| formula | symmetry | system | experimental value | theory | remark | result |
|---|---|---|---|---|---|---|
| A15 Cr<sub>3</sub>Ge | - | - | - | MACE-MPA-0 (machine-learned potential) | - | ΔE<sub>f</sub> -0.11 eV per atom |
| Eu<sub>2</sub>CdAsSb | #36 | - | - | PET-OMat-S (machine-learned potential) | - | bulk modulus K 38 GPa |
| TiCu5 | F-43m | - | - | hybrid DFT (HSE06) | - | calculated energy band gap 0.00 eV |
| Fr<sub>3</sub>RbNa<sub>2</sub>BiAs | #156 | - | - | PET-MAD-S 1.6 (machine-learned potential) | - | volume per atom 45.8 Å³/atom |
| hexagonal gadolinium oxide | #164 | - | Gd2O3 (Ia-3): volume 15.70 Å³/atom (diffraction) | PET-OMat-S (machine-learned potential) | - | volume per atom 14.5 Å³/atom |
| CsHg<sub>2</sub>GaTe<sub>4</sub> | #23 | - | - | TM | - | ΔE<sub>f</sub> -0.42 eV per atom |
| Y<sub>2</sub>Ni<sub>8</sub>SiGe | #71 | - | - | DFT (r2SCAN) | - | lattice parameter along the a axis 5.019 Å; b lattice parameter 7.889 Å; cell parameter along the c axis 8.200 Å; theoretical density 7.652 g cm⁻³; average nearest-neighbor distance 2.435 Å; shortest Ni nearest-neighbour distance 2.363 Å |
| MgZn<sub>5</sub> | #189 | - | - | DFT (r2SCAN) | - | electronic density of states near the Fermi level (within about 0.2 eV) 0.278 states/eV per atom |
| R-niobium pentoxide | - | (100) plane strained biaxially by -0.75% | unstrained Nb2O5 (phase not stated): band gap 3.4 eV (approximate) | MGGAC | - | calculated energy band gap 2.96 eV |
| Ba<sub>2</sub>Mg<sub>4</sub>PdPt | #6 | - | - | hybrid DFT (HSE06) | doubtful: it includes the strain energy of another functional's geometry | ΔE<sub>f</sub> -0.56 eV per atom |
| Sr3SnTe4 | Pmm2 | +1% uniaxial strain along [001] | - | DFT (PBEsol) | - | strain-induced change in total energy 0.387 meV/atom; tension-positive uniaxial stress 0.407 GPa |
| germanium dioxide | #61 | - | GeO2 (quartz, P3121): refractive index 1.735 | TPSS | - | photon energy at which the absorption coefficient reaches 10 μm⁻¹ 4.573 eV; reflectivity at 589 nm 12.47 %; n(589 nm) 2.092; extinction coefficient κ (λ = 589 nm) 0.000; n(193 nm) 2.315; extinction coefficient κ (λ = 193 nm) 0.472 |
| bismuth tungstate | #41 | (100) in-plane biaxial strain of +2%, no out-of-plane cell relaxation | - | hybrid DFT (HSE06) | - | calculated lowest direct bandgap 3.803 eV; strain-induced change in total energy 4.222 meV/atom; mean in-plane stress σ<sub>∥</sub> (positive = tensile) 2.364 GPa |
| CaAgZnSi<sub>2</sub> | #119 | - | - | SCAN | doubtful: it includes the strain energy of another functional's geometry | ΔE<sub>f</sub> -0.32 eV per atom |
| Nb<sub>4</sub>VRh<sub>5</sub> | #123 | (001) plane strained biaxially by +1.5% | - | DFT (r2SCAN) | - | electronic density of states near the Fermi level (within about 0.2 eV) 0.912 states/eV per atom; mean in-plane stress σ<sub>∥</sub> (positive = tensile) 5.024 GPa |
| PbCaZnS<sub>3</sub> | #63 | - | - | PET-MAD-S 1.6 (machine-learned potential) | without LO-TO splitting | highest Γ-point phonon frequency 309 cm^-1 |